{"formula": "ScNbO4 (scandium orthoniobate)", "sg": "I41/amd", "xc": "MN15-L", "theoretical band gap E_g [eV]": 4.47, "expt.": "ScNbO4 (monoclinic wolframite-type, P2/c): band gap 4.8 eV (powder, UV-vis diffuse reflectance)"}
{"formula": "CIn2OV4", "sg": "P-3m1", "xc": "SOGGA", "theoretical band gap E_g [eV]": 0.00}
{"formula": "Ba5OSb2Se", "sg": "P4/mmm", "xc": "HSE06", "theoretical band gap E_g [eV]": 1.15}
{"formula": "GaInTe4Zn", "sg": "I-4", "xc": "DD-RSH-CAM", "theoretical band gap E_g [eV]": 1.52}